## La2PdAgO6 [R-3]
SevenNet-l3i5 (machine-learned potential) results
atomic volume: 14.1 Å³ per atom

## Ca6HfS8 [Fm-3m], -3% uniaxial strain along [111]
DFT (r2SCAN) results
hole effective mass mh* harmonically averaged over directions: 0.648 m0
E_strained − E_unstrained: 5.594 meV/atom
uniaxial tensile stress (negative in compression): -2.380 GPa

## NiAs-type BeTe [P63/mmc], at 20 GPa
DFT (r2SCAN) results
lattice parameter along the a axis: 3.601 Å
c-axis lattice parameter: 5.692 Å
density ρ: 7.100 g/cm³
nearest-neighbor distance averaged over all atoms: 2.519 Å
minimum first-shell coordination distance d_min of Te: 2.519 Å
largest Te–ligand distance in the first coordination shell: 2.519 Å
expt.: BeTe (F-43m) at ambient pressure: density 5.09 g/cm³

## CoNi4 [I4/mmm]
SevenNet-l3i5 (machine-learned potential) results
ΔHf: -0.01 eV/atom

## Ti2GaN MAX phase, +1.6% uniaxial strain along [1-100], other dimensions held
PET-MAD-S 1.6 (machine-learned potential) results
E_strained − E_unstrained: 2.621 meV/atom
uniaxial tensile stress (negative in compression): 4.045 GPa

## BaMn3O4 [Cmmm]
EV93 results
DOS within ~0.2 eV of EF: 0.365 states/eV per atom
spin polarization near the Fermi level: -40.70 %
maximum local spin moment: 3.689 Bohr magnetons

## GeAsS3 [C2/m], on the lattice of SiAsS3
r2SCAN+rVV10 results
nearest-neighbor distance averaged over all atoms: 2.279 Å
average nearest-neighbor distance at the 4-coordinate Ge site: 2.222 Å

## MgCd4Se5 [I-4]
r2SCAN-L results
atomic volume: 28.5 Å³ per atom

## Pb2SSe, 2D sheet, -0.8% biaxial strain in its plane
DFT (PBEsol) results
remark: doubtful
ionization potential: 4.21 eV

## ZnZrO3 [I4/mcm]
hybrid DFT (HSE06) results
ΔHf: -2.35 eV/atom

## In12C2P3N [P1], +1.2% biaxial strain in the (001) plane
DFT (r2SCAN) results
largest N–ligand distance in the first coordination shell: 2.487 Å
ε⊥ (normal to the (001) plane): -1.213 %

## Ir8Ge [I4/mmm], +2% biaxial strain in the (110) plane
DFT (r2SCAN) results
DOS within ~0.2 eV of EF: 1.128 states/eV per atom
E_strained − E_unstrained: 12.32 meV/atom
average in-plane normal stress (+ tensile, − compressive): 6.710 GPa

## MnZnS2 [P3m1], spins ferromagnetic
SCAN results
magnetization M: 1.25 μB/atom

## Co2Pt2PdNi [P4mm]
BLYP results
magnetization M: 0.91 μB/atom

## Pb4ZnTe5 [C2/m]
MACE-MPA-0 (machine-learned potential) results
atomic volume: 33.1 Å³ per atom

## Ag2CdSnSTe3 [Cc]
DFT (r2SCAN) results
atomic volume: 31.3 Å³ per atom

## SrCaNb2O6 [Pmn21], +2.25% uniaxial strain along [010]
DFT (r2SCAN) results
atomic volume: 12.8 Å³ per atom

## Ba3Sr3Pb2SbGe3 [C2], +2% biaxial strain in the (010) plane
HSE12s results
calculated energy gap: 0.00 eV

## Ti5TaSb2 [P-4m2], +2% uniaxial strain along [001]
MACE-MPA-0 (machine-learned potential) results
E_strained − E_unstrained: 4.287 meV/atom
uniaxial tensile stress (negative in compression): 3.864 GPa

## sulfur dioxide [I41/amd]
vdW-DF3-opt2 results
atomic volume: 11.1 Å³ per atom
expt.: SO2 (Aea2): volume 18.45 Å³/atom (143 K, diffraction)

## silicon disulfide [P6322]
DFT (PBEsol) results
calculated minimum direct band gap: 1.672 eV

## chlorine [Pbca], at 2 GPa
DFT (LDA) results
hole effective mass mh* harmonically averaged over directions: 1.077 m0

## CaCdPH [P63mc], -1% biaxial strain in the (0001) plane
DFT (r2SCAN) results
hole effective mass mh* harmonically averaged over directions: 0.580 m0
E_strained − E_unstrained: 1.547 meV/atom
average in-plane normal stress (+ tensile, − compressive): -1.240 GPa

## VPt2S6 [R-3], spins alternating (10-10) planes
rVV10 results
atomic volume: 19.0 Å³ per atom